Calculated properties

Fe2MnGa (Fm-3m, no. 225) by PBE+D3 => cell parameter a 5.641 Å
perovskite KCuF3 (I4/mcm, no. 140) by AM05 => cell parameter a 5.870 Å, lattice parameter c 7.840 Å [measured: a = 5.863, c = 7.847 Å (diffraction)]
Pt2Si (I4/mmm) by RPBE => cell parameter a 3.991 Å, lattice parameter c 6.046 Å [measured: a = 3.933, c = 5.91 Å (tetragonal)]
demicheleite-(Br) (BiSBr) by revPBE+D3 => cell parameter a 8.088 Å, lattice constant b 4.048 Å, lattice parameter c 9.548 Å [measured: a = 8.02, b = 4.01, c = 9.7 Å (diffraction, on the paper's own axes)]
Ba3Er2P4S16 (Pbcn, no. 60) by r²SCAN+D3 => cell parameter a 19.066 Å, lattice constant b 10.220 Å, lattice parameter c 12.553 Å [measured: a = 19.078, b = 10.241, c = 12.568 Å (293 K, diffraction, on the paper's own axes)]
Ta5Ge3 (I4/mcm, no. 140) by r²SCANh => cell parameter a 6.614 Å, lattice parameter c 12.006 Å [measured: a = 6.599, c = 12.01 Å (α)]
TlAsSe2 (P2_1/c, no. 14) by LDA => cell parameter a 6.024 Å, lattice constant b 23.025 Å, lattice parameter c 12.300 Å, β 110.22 deg
Ni2TiIn (Fm-3m, no. 225) by revPBE+D3 => cell parameter a 6.019 Å [measured: a = 6.098 Å (X-ray diffraction)]